1. HfPtAl in P-62m: r²SCAN formation enthalpy -1.11 eV atom⁻¹
2. La2Pt2Cd in P4/mbm, No. 127: GGA-PBE formation enthalpy -0.99 eV atom⁻¹
3. NaLuO2 in C2/m, No. 12: r²SCAN formation enthalpy -3.06 eV atom⁻¹
4. RaUO4 in P-1, No. 2: r2SCAN+rVV10 formation enthalpy -3.28 eV atom⁻¹
5. Ag2BiTaO6 in R-3, No. 148: r2SCAN+rVV10 formation enthalpy -1.46 eV atom⁻¹
6. BaLu4In5 in P4/mmm, No. 123: GGA-PBE formation enthalpy -0.38 eV atom⁻¹
7. CsRh3Pb5 in P6/mmm, No. 191: GGA-PBE formation enthalpy -0.11 eV atom⁻¹
8. K2NiF4-type Rb2ZnF4 in I4/mmm: r²SCAN formation enthalpy -2.86 eV atom⁻¹
9. CaMg2Cl6 in R-3, No. 148: r2SCAN+rVV10 formation enthalpy -2.40 eV atom⁻¹
10. pentaniobium trisilicide in I4/mcm, No. 140: r²SCAN formation enthalpy -0.74 eV atom⁻¹ [lab value: formation enthalpy -452.2 kJ/mol]
11. YReB2 in Pnma, No. 62: r2SCAN+rVV10 formation enthalpy -0.58 eV atom⁻¹
12. La7Pd3 in P63mc: r²SCAN formation enthalpy -0.53 eV atom⁻¹
13. HfSeS in P21/m: r2SCAN+rVV10 formation enthalpy -1.67 eV atom⁻¹
14. Na4CaMoO6 in Fddd, No. 70: r²SCAN formation enthalpy -2.23 eV atom⁻¹
15. ScIrAs in P-62m, No. 189: GGA-PBE formation enthalpy -0.96 eV atom⁻¹
16. defect chalcopyrite mercury thiogallate: r²SCAN formation enthalpy -0.68 eV atom⁻¹
17. BeSiAs2 in Pmc21: r2SCANh formation enthalpy -0.30 eV atom⁻¹
18. Sc2NCl2 in R-3m, No. 166: r2SCAN+rVV10 formation enthalpy -2.34 eV atom⁻¹
19. TlBi in Pm-3m: r2SCAN+rVV10 formation enthalpy 0.10 eV atom⁻¹
20. RbCdBr3 in Pnma: r2SCAN+rVV10 formation enthalpy -1.46 eV atom⁻¹ [lab value: formation enthalpy -727 kJ/mol (by solution calorimetry)]
21. Nd3ScTi4O14 in R-3m, No. 166: r²SCAN formation enthalpy -3.54 eV atom⁻¹
22. Cu7Sn2S8 in F-43m: r²SCAN formation enthalpy -0.35 eV atom⁻¹
23. FeAl2 in Fm-3m, No. 225: r²SCAN formation enthalpy 0.06 eV atom⁻¹ [lab value: FeAl2 (P-1): formation enthalpy -18.9 kcal/mol, or -0.273 eV/atom (298 K)]
24. Sr2SCl2 in P-3m1, No. 164: r2SCAN+rVV10 formation enthalpy -2.70 eV atom⁻¹
25. Nd2O2(CN2) in P-3m1: r²SCAN formation enthalpy -2.29 eV atom⁻¹
26. NaThPb4 in P4/mmm, No. 123: r2SCAN+rVV10 formation enthalpy -0.30 eV atom⁻¹
27. magnesium bismuthate in P4_2/mnm, No. 136: r2SCANh formation enthalpy -1.35 eV atom⁻¹
28. SrYPd2 in Pmmn: LDA formation enthalpy -0.74 eV atom⁻¹
29. PbLaSnF7 in P1, No. 1, spin polarisation off: r²SCAN formation enthalpy -3.24 eV atom⁻¹
30. La3InC in Pm-3m: r²SCAN formation enthalpy -0.46 eV atom⁻¹
31. La2Pt2Pb in P4/mbm, No. 127: r²SCAN formation enthalpy -1.16 eV atom⁻¹
32. ScBe3AlC3 in R3m, No. 160: r²SCAN formation enthalpy -0.40 eV atom⁻¹